Compound, Symmetry, experiment, Method, Volume [Å³ per atom]
defect chalcopyrite CdIn2Te4, I-4, volume = 34.10 Å³/atom (diffraction), revPBE, 39
Ca3WO6, P21/c, volume = 12.91 Å³/atom (diffraction), "PET-MAD (a learned potential that was trained on r2SCAN), at its own relaxed structure and not DFT's", 13
A15 V₃Ga, -, -, optB88-vdW, 14
Lu₅In₃, P6₃/mcm, -, revPBE+D3, 26